DFT results

When PbHgSe$_{2}$ (P3m1) is calculated with HSE06@PBE, the calculated smallest direct gap is 1.368 eV.
When defect pyrochlore silver tantalate is calculated with SevenNet-0+D3(BJ) (machine-learned potential), the volume is 14.2 Å^3/atom. Measurements on AgTaO3 (R3c) find a volume of 12.10 Å³/atom (diffraction).
We ran MACE-MPA-0 (machine-learned potential) on Fe$_{3}$Co (Cmmm) (ε_[100] = -0.8%, uniaxial) and found that its energy difference ΔE with respect to the unstrained lattice is 0.401 meV atom⁻¹ and its uniaxial stress (+ tensile, − compressive) is -1.382 GPa.
We ran HSE06 on CuAsPCl (P3m1) and found that its calculated E$_{gap}$ is 0.85 eV.
When Cs$_{2}$KInI$_{6}$ (Fm-3m) (under biaxial strain of +2.4% in the (001) plane) is calculated with r²SCAN, the energy difference ΔE with respect to the unstrained lattice is 4.621 meV atom⁻¹ and the mean in-plane stress (negative in compression) is 0.618 GPa.
When ordered Ge$_{0.5}$Si$_{2.5}$N$_{4}$ (Pm) is calculated with HSE06@PBE, the calculated E$_{gap}$ is 5.44 eV.
When ordered PtGe$_{0.5}$Si$_{0.5}$ (P2$_{1}$) is calculated with GGA-PBE, the mean radius of the first coordination shell around the platinum site is 3.000 Å.
When Pb$_{3}$GeS$_{4}$ (P4/mmm) is calculated with LDA, the formation energy per atom is -0.51 eV per atom.